DFT results

DFT (r2SCAN) predicts that Ni₂LaBaN₂ in Pmc2₁ has a heat of formation of -0.7 eV/atom.

HSE06+D3 gives rhombohedral copper(I) iodide in R3̄m a heat of formation of -0.3 eV/atom. In the lab, CuI (F-43m) shows a formation enthalpy of -67.8 kJ/mol (298.15 K).

DFT (r2SCAN) gives PdLi₆K₂ in R3̄m a heat of formation of -0.1 eV/atom.

DFT (PBE) gives Au₂EuBa₂ in P3̄m1 a heat of formation of -0.6 eV/atom.

vdW-DF3-opt2 predicts that alpha-germanium telluride has a heat of formation of -0.1 eV/atom. As measured, it has a formation enthalpy of -33.4 kJ/mol (298 K).

DFT (r2SCAN) gives Ta2Au in Cmme a heat of formation of 0.0 eV/atom.

r2SCAN+rVV10 predicts that Tl2HgSnS4 in I-42m has a heat of formation of -0.4 eV/atom.

DFT (r2SCAN) predicts that Ti₂NdCsO₆ in P4/mmm has a heat of formation of -3.3 eV/atom.

DFT (r2SCAN) predicts that CoUSb₂ in I4/mmm has a heat of formation of -0.4 eV/atom.

r2SCAN+rVV10 gives AlZn₃NaS₅ in Cmc2₁ a heat of formation of -1.1 eV/atom.

DFT (r2SCAN) predicts that Pt₃Y in P6₃/mmc (non-spin-polarized) has a heat of formation of -1.0 eV/atom. In the lab, Pt3Y (Pm-3m) shows a formation enthalpy of -347.6 kJ/mol (direct synthesis calorimetry).

r2SCAN+rVV10 predicts that MoVNaO₆ in P2₁/m has a heat of formation of -2.4 eV/atom.

r2SCAN+rVV10 gives LiYTe2 in P3m1 a heat of formation of -1.5 eV/atom.

r2SCAN+rVV10 predicts that YBS₃ in Pna2₁ has a heat of formation of -1.4 eV/atom.

DFT (r2SCAN) gives Ni₂EuSi₂ in I4/mmm a heat of formation of -0.7 eV/atom.

DFT (r2SCAN) gives K3IrCl6 in P-31c a heat of formation of -1.6 eV/atom. Experimentally, K3IrCl6 (phase not stated) has a formation enthalpy of -374 kcal/mol (single crystal).